Computed values

Experiment gives unstrained SiC (P3m1) a volume of 10.34 Å³/atom (diffraction). We ran GGA-PBEsol on 15R-silicon carbide (+0.8% uniaxial strain along [11-20]) and found that its mean atomic volume is 10.4 Å³/atom.